MoCu2Al (F-43m, cubic), in the NiCu2Al lattice; LAK; DOS near E_F (about ±0.2 eV): 0.350 states/eV per atom; average band velocity magnitude at E_F: 5.168 10⁵ m/s; spin polarization near the Fermi level: -23.02 %
iridium; vdW-DF-C09; DOS near E_F (about ±0.2 eV): 0.926 states/eV per atom; average band velocity magnitude at E_F: 7.861 10⁵ m/s; modulus of rigidity (Hill average): 227.4 GPa; Young's modulus (Voigt–Reuss–Hill average): 565.0 GPa; elastic tensor component C11: 599.7 GPa; elastic tensor component C12: 247.8 GPa [observed: shear modulus = 210 GPa (fcc), Young's modulus = 530 GPa (fcc, approximate), C11 = 580 GPa (fcc, 298 K), C12 = 242 GPa (single crystal, 300 K)]
lead(II) oxide, nanosheet, uniaxial strain ε_yy = -1.2%, y in-plane and ⊥ shortest lattice vector; DFT-r2SCAN; unit cell dimension a: 4.737 angstrom; b-axis lattice constant: 5.586 angstrom; ⟨d_NN⟩: 2.223 angstrom; out-of-plane distance between the outermost atoms: 2.721 angstrom; shortest bond length from Pb to its first coordination sphere: 2.223 angstrom; longest Pb bond length in the first coordination shell: 2.478 angstrom
NaLiSe2 (P63/mmc, hexagonal); optB88-vdW; calculated minimum direct energy gap: 0.585 eV
TiSnTe4 (P3m1); rev-vdW-DF2; volume: 29.8 Å3/atom
ScBAl2N4 (P3m1, trigonal); DFT-PBE; calculated E_g: 2.07 eV
CsBiO2 (P4mm); MACE-MPA-0 (machine-learned potential); min. optical phonon freq. at Γ (imag. as negative): 67.60 1/cm
monoclinic hafnium oxide; MACE-MPA-0+D3(BJ) (machine-learned potential); volume: 11.6 Å3/atom [observed: volume = 11.53 Å³/atom (diffraction)]
Zr3Sn (Fm-3m); PW91; volume: 22.3 Å3/atom [observed: Zr3Sn (Pm-3n): volume = 22.31 Å³/atom (diffraction)]
D022 tantalum trialuminide, uniaxial strain ∥ [001]: +1%; vdW-DF-C09; calculated E_g: 0.00 eV [observed: unstrained TaAl3 (I4/mmm): band gap = 0 eV (metallic, no gap)]
SnGeTe2 (Cm, monoclinic); PET-OMat-S (machine-learned potential) (remark: without LO-TO splitting); highest-frequency Γ mode without LO–TO splitting: 152 1/cm
Hf2Sn2S7Te (Cm, monoclinic), P = 4 GPa; rev-vdW-DF2; volume: 22.6 Å3/atom
HfTaO4 (P4/mmm, tetragonal); SevenNet-0 (machine-learned potential); elastic tensor component C44: 56.92 GPa; isotropic Poisson ratio (VRH): 0.349; polycrystalline longitudinal sound velocity: 5.814 km/s; transverse wave speed c_T in a polycrystalline solid: 2.798 km/s; Debye temperature from elastic constants: 424.8 K
Hf4Pt3NiGe4 (R3m); MACE-MPA-0 (machine-learned potential); B_0: 163 GPa
CeAu4Si2 (Cmmm, orthorhombic); SevenNet-l3i5 (machine-learned potential); volume: 19.0 Å3/atom
AuIn (P4/mmm, tetragonal); DFT-r2SCAN; volume: 20.6 Å3/atom
KLiH2S2 (P-4m2, tetragonal), P = 16 GPa; GW (G0W0 from LDA); calculated E_g: 2.93 eV
Fe4Co5Ni (P4/mmm, tetragonal), uniaxial ε_[100] = +3%, ε_⊥ = 0; DFT-r2SCAN; calculated E_g: 0.00 eV
YGaAl2N4 (P-42m, tetragonal); DFT-PBE; hole eff. mass (directional harmonic avg.): 1.588 m_e
YScGa2N4 (P2/m); PET-OMat-S (machine-learned potential); formation enthalpy: -0.88 eV per atom
Sr2TiNbO6 (P4/mmm), +0.8% biaxial strain in the (110) plane; WC; DOS near E_F (about ±0.2 eV): 0.212 states/eV per atom; strain-induced change in total energy: 1.916 meV per atom; direction-averaged in-plane stress σ_ip (positive for tension): 3.033 GPa
TaMo3S8 (Imm2, orthorhombic), uniaxial ε_[001] = +1%, ε_⊥ = 0; PBE+D3(BJ); strain-induced change in total energy: 1.031 meV per atom; uniaxial normal stress (compression negative): 2.136 GPa
Pb2HfTiO6 (I4mm, tetragonal), P = 2.5 GPa; DFT-r2SCAN; volume: 13.1 Å3/atom
rhombohedral cesium germanium bromide, +2% (0001) biaxial strain; DFT-PBE; min. optical phonon freq. at Γ (imag. as negative): 21.93 1/cm